{"compound": "calomel (HgCl)", "method": "BEEF-vdW", "remark": "without LO-TO splitting", "highest zone-center phonon frequency [cm⁻¹]": 262, "observed": "highest zone-centre phonon = 270 cm⁻¹ (A1g symmetric Hg-Cl stretch, Raman)"}
{"compound": "alpha-BiB3O6", "method": "B3LYP", "remark": "it relaxed far from the starting structure", "formation energy [eV per atom]": -2.3}
{"compound": "tetragonal TlInTe2", "system": "geometry optimized at the r²SCAN+rVV10 level", "method": "DD-r²SCANH with spin-orbit coupling", "theoretical least direct gap [eV]": 1.07}
{"compound": "L21 Cu2MnAl", "method": "r²SCAN+D3", "net magnetic moment [μB per atom]": 0.9, "observed": "saturation moment per atom = 0.9 μB (single crystal, 4 K, vibrating sample magnetometer)"}
{"compound": "L21 Ni2HfAl", "method": "DFT-PBEsol", "net magnetic moment [μB per atom]": 0.0}
{"compound": "OsO2", "space_group": "P42/mnm", "method": "rev-vdW-DF2", "net magnetic moment [μB per atom]": 0.0}
{"compound": "TaCl3", "space_group": "C2/m", "method": "B3LYP", "remark": "it relaxed far from the starting structure", "volume [Å³ per atom]": 41, "observed": "TaCl3 (Fd-3m): volume = 41.17 Å³/atom (diffraction)"}
{"compound": "Pd2Ga", "space_group": "Pnma", "method": "revPBE+D3", "volume [Å³ per atom]": 14, "observed": "volume = 14.43 Å³/atom (295 K, diffraction)"}